DFT results

Cd1 Se1 Sn1 Te1, 2D slab, biaxially strained in plane by +2% / LDA (remark: doubtful: the smearing may have much effect on the result; without LO-TO splitting) / highest zone-center phonon frequency 184 cm⁻¹
monoclinic Pb2 S3 (space group C2/c, No. 15) / GGA-PBEsol / volume 24.5 Å³ per atom
monoclinic As1 F1 O1 (space group P2₁, No. 4), starting from the P21 structure / LDA (remark: doubtful: it includes the strain energy of another functional's geometry) / formation energy -1.76 eV per atom
trigonal Mg1 Rh2 Sn2 Y1 (space group P3̄m1, No. 164) / MS0 / density of states within about 0.2 eV of the Fermi level 0.441 states/eV per atom
cubic Co4 Fe4 Ga4 Nb1 Ta3 (space group P4̄3m, No. 215), pressurized to 6 GPa / r2SCAN-L / density of states within about 0.4 eV of the Fermi level 0.477 states/eV per atom / spin polarisation near the Fermi level 84.41 % / largest spin moment on one atom 0.612 μB
tetragonal Ag1 Au1 Cu4 Y6 (space group I4/mmm, No. 139) / r²SCAN / elastic constant C33 121.3 GPa / elastic constant C44 34.34 GPa / Poisson's ratio (Hill average) 0.313 / longitudinal speed of sound in a polycrystal 4.170 km/s / transverse speed of sound in a polycrystal 2.174 km/s / elastic Debye temperature 259.8 K
U3O8 (space group Cmmm), started as Cmmm / HSE12s (remark: doubtful) / calculated band gap 2.38 eV [experimental value: U3O8 (Amm2): band gap = 1.89 eV (film, UV-vis spectroscopy)]
4H-zinc sulfide / vdW-DF2 / calculated band gap 1.57 eV [experimental value: band gap = 3.85 eV (4H)]
TiTa2NiSi4 (space group Pmm2), at 1.5 GPa / GGA-PBEsol / lattice constant a 3.389 Å / lattice constant b 7.392 Å / lattice constant c 4.516 Å / density 8.526 g/cm³ / mean distance to the nearest neighbour 2.481 Å / shortest distance from Ti to its first shell of neighbours 2.572 Å
orthorhombic Cd6 Ge1 La2 Si1 (space group Amm2, No. 38) / r²SCAN / density 7.387 g/cm³ / mean distance to the nearest neighbour 2.807 Å / lattice constant a 6.277 Å / lattice constant b 6.279 Å / lattice constant c 12.01 Å / mean distance from the Cd site to its first shell of neighbours 2.788 Å
trigonal RbLiMoO₄ (rubidium lithium molybdate) (space group P31c, No. 159) / HSE06 / density 3.244 g/cm³ / mean distance to the nearest neighbour 1.950 Å / lattice constant a 5.580 Å / lattice constant c 9.583 Å / mean distance from the Mo site to its 4 nearest neighbours 1.757 Å
monoclinic C₃H₅AuIN (space group P2₁/m, No. 11) / HSE06+D3 / density 3.703 g/cm³ / mean distance to the nearest neighbour 1.313 Å / lattice constant a 4.733 Å / lattice constant b 6.940 Å / lattice constant c 10.40 Å / β of the conventional cell 95.78 °
PbCdSe2 (space group P3m1) / r²SCAN / formation energy -0.58 eV per atom
Ba2CoZnN (space group P4/mmm) / PBEsol+DMFT / largest lasting moment of a d shell in the paramagnet 0.668 μB / largest instantaneous moment of a d shell 1.652 μB / mass enhancement of the quasiparticles 1.616
tetragonal Se4 Zr5 (space group I4/m, No. 87) / GAM / density of states within about 0.2 eV of the Fermi level 0.651 states/eV per atom
Ti3Te4 (space group C2/m), at 1.5 GPa / r²SCAN / density of states within about 0.2 eV of the Fermi level 0.783 states/eV per atom
monoclinic Al2 Ca1 O5 Sr1 (space group Cm, No. 8) / PBEsol+D3 / calculated band gap 3.27 eV
tetragonal As2 Cd1 Rb2 Zn1 (space group P4̄m2, No. 115) / LDA / calculated band gap 0.00 eV
SrCu2O2 (space group I41/amd), +3% biaxial strain in the (100) plane / r²SCAN / volume 15.1 Å³ per atom
trigonal Sb1 Se1 (space group P3̄m1, No. 164) / rev-vdW-DF2 / calculated band gap 0.00 eV
orthorhombic Co1 Mn1 V6 (space group Cmmm, No. 65), pressurized to 10 GPa / HISS / volume 11.5 Å³ per atom
triclinic C₁₄H₁₂Br₄ (space group P1̄, No. 2), pressurized to 0.5 GPa / HSE06+D3 / lattice constant a 6.588 Å / lattice constant b 7.118 Å / lattice constant c 8.723 Å / density 2.287 g/cm³ / mean distance to the nearest neighbour 1.263 Å / shortest distance from H to its first shell of neighbours 1.084 Å [experimental value: C14H12Br4 (P-1): a = 6.614, b = 7.177, c = 8.776 Å (single crystal, 100 K, single-crystal X-ray diffraction, on the paper's own axes)]
NaMg2AlSeS3 (space group Cm) / GLLB-SC / mean electron effective mass 0.31 electron masses
Ti5WRu4 (space group P4/mmm) / r²SCAN / density 9.333 g/cm³ / mean distance to the nearest neighbour 2.662 Å / lattice constant a 3.072 Å / lattice constant c 15.60 Å / mean distance from the Ti site to its 8 nearest neighbours 2.675 Å